Simulation summary

formula	symmetry	case	functional	remark	result	observed
InBaSb	No. 62	(001) surface plane, film thickness 9.9 Å	HSEsol	-	theoretical band gap 0.00 eV	-
ordered FeGa0.2Al0.8	No. 123	-	MACE-MPA-0 (machine-learned potential)	-	shear modulus (Hill average) 79.20 GPa; Young's modulus (Hill average) 198.0 GPa; elastic constant C11 181.0 GPa; elastic constant C12 110.6 GPa; elastic constant C13 106.7 GPa; elastic constant C33 178.6 GPa	-
MoNb2Ta5C8	No. 12	W substitutional on Nb (WNb), 1/4 substitution	r2SCAN meta-GGA	-	density of states within about 0.4 eV of the Fermi level 0.322 states/eV per atom	-
TiMnIrGe	F-43m	(110) surface, 4.2 Å film	DFT (PBEsol)	doubtful	surface energy 2.02 J/m2	-
Mn2CoNi	I-4m2	(100) surface, 5.2 Å film	HSE06 hybrid DFT	-	theoretical band gap 0.00 eV	-
CuNi4	No. 87	(110) surface plane, film thickness 11.7 Å	HSE12s	doubtful	work function 3.95 eV	-
fct PtCo	-	-	r2SCAN+SOC	-	density of states within about 0.4 eV of the Fermi level 0.851 states/eV per atom; largest spin moment on one atom 2.099 μB; largest orbital moment on one atom, in size 0.101 μB	ordered moment = 1.7 μB (for Co, on a powder)
Al3GaIn2Sb6	No. 115	neutral Sb antisite on the In site (SbIn), 24-atom cell, μi = μi(pure element)	DFT-LDA	doubtful: it includes the strain energy of another functional's geometry	defect formation energy 1.45 eV	-